Computed values

A 2D form of NbWMoSe6 (space group No. 8) (number of layers: 2) was studied in rVV10, where its energy of cleavage equals 0.52 J/m^2.
Within r2SCAN, a Se-for-S substitution (next to 2 Be) in MgBe2S3 (space group No. 9) (1 out of 18) is found to have a computed widest gap in the density of states around EF of 3.544 eV and a computed ε(lowest unoccupied) − ε(highest occupied) of 3.544 eV.
In experiments on CdZn3O4 (alloy, P63mc), the band gap is 2.46 eV (film, near-band-edge luminescence). Within ωB97X, CdZn3O4 (space group No. 25) is found to have a computed widest gap in the density of states around EF of 6.595 eV and a computed ε(lowest unoccupied) − ε(highest occupied) of 6.595 eV.
The (010) surface plane of RbSr2TaO5 (space group No. 71) (12.5 Å thick film) was studied in r2SCAN, where its surface energy equals 1.07 J/m^2.
Within LAK, the (11-20) surface plane of CsSnBi (space group No. 186) (9.2 Å thick film) (remark: doubtful: it includes the strain energy of another functional's geometry) is found to have a surface energy of 0.29 J/m^2.
Within r2SCAN+D3(BJ), a 2D form of GaS2 (space group No. 2) (number of layers: 2) is found to have a me* of 0.36 m_0.
Sc5ZrRh6 (space group No. 65) was studied in r2SCAN+rVV10, where its computed VBM–CBM gap equals 0.00 eV.
Within rVV10, Ba2YHfO6 (space group Fm-3m) is found to have a DOS near EF (about ±0.4 eV) of 0.809 states/eV per atom.
Within rVV10, a sheet of ZrNbTe4 (space group C2/m) (1 layer) is found to have an energy of cleavage of 0.48 J/m^2.
The (100) surface plane of Ir2Si (space group No. 62) (13.1 Å thick film) was studied in r2SCAN, where its average nearest-neighbor distance ⟨dNN⟩ equals 2.408 Å, its film thickness measured between the outermost atomic centers equals 12.15 Å and its minimum interatomic distance equals 2.300 Å.
Within r2SCAN, Zr substituting for V in Ta2V3Mo (space group R-3m) (1 in 12) is found to have a lattice parameter a of 5.133 Å, a length of lattice vector c of 12.42 Å, a doped-site bond distance d_avg, averaged over the 6 nearest neighbours of 2.637 Å and a relative variation of the volume per atom of 2.221 %.
Within PET-OMat-S (machine-learned potential), the (010) surface plane of α-LiN3 (8.2 Å thick film) is found to have a surface energy of 0.15 J/m^2.
A Se-for-S substitution (3-fold site) in Bi4As2S3 (space group No. 164) (1 out of 12) was studied in HSE06+D3(BJ), where its computed widest gap in the density of states around EF equals 0.859 eV and its computed ε(lowest unoccupied) − ε(highest occupied) equals 0.859 eV.
Nb4AuSiC2 (space group No. 187) was studied in HSE12s, where its DOS near EF (about ±0.4 eV) equals 0.383 states/eV per atom.
Within r2SCAN, the (001) surface of VW (space group Imma) (17.4 Å film) is found to have a surface energy of 3.15 J/m^2.
Within r2SCAN+D3(BJ)-ATM+SOC, La3Bi2Te (space group Immm) is found to have a computed VBM–CBM gap of 0.00 eV.
A neutral Ti-site vacancy in TiNbW4N6 (space group No. 25) (48 atoms per supercell, pure elements as reference) was studied in HSE06 (remark: doubtful: it includes the strain energy of another functional's geometry), where its formation enthalpy equals 1.81 eV.
Within r2SCAN, Nb2Zr2B3 (space group No. 12) is found to have a density of 6.355 g/cm3, an average nearest-neighbor distance ⟨dNN⟩ of 2.308 Å, a lattice parameter a of 11.01 Å, a b-axis lattice constant of 3.271 Å, a length of lattice vector c of 5.879 Å and a lattice angle β of the conventional cell of 98.32 °.
Cd2ZnSeTe2 (space group No. 36) was studied in r2SCAN+D3(BJ)-ATM, where its atomic volume equals 30.2 Å3/atom.
Within r2SCAN, O substituting for N (site 2 of 3) in ScHf5N5 (space group P-1) (1 in 15) is found to have a DOS near EF (about ±0.4 eV) of 0.318 states/eV per atom.
Zn substituting for In in Fr2AgInCl6 (space group Fm-3m) (1 in 4) was studied in HSE06, where its computed widest gap in the density of states around EF equals 2.419 eV and its computed ε(lowest unoccupied) − ε(highest occupied) equals 0.000 eV.
A 2D form of CoRe2O8 (space group No. 164) (number of layers: 1) was studied in HSE06 (remark: doubtful: it includes the strain energy of another functional's geometry), where its formation enthalpy equals -1.49 eV atom⁻¹.
Within r2SCAN+rVV10, a 2D form of Ta2CrSe6 (space group No. 12) (number of layers: 2) is found to have a total magnetic moment per atom of 0.28 μB per atom.
The (100) surface plane of CaAgCuSi2 (space group No. 119) (8.2 Å thick film) was studied in AM05, where its surface energy equals 1.29 J/m^2.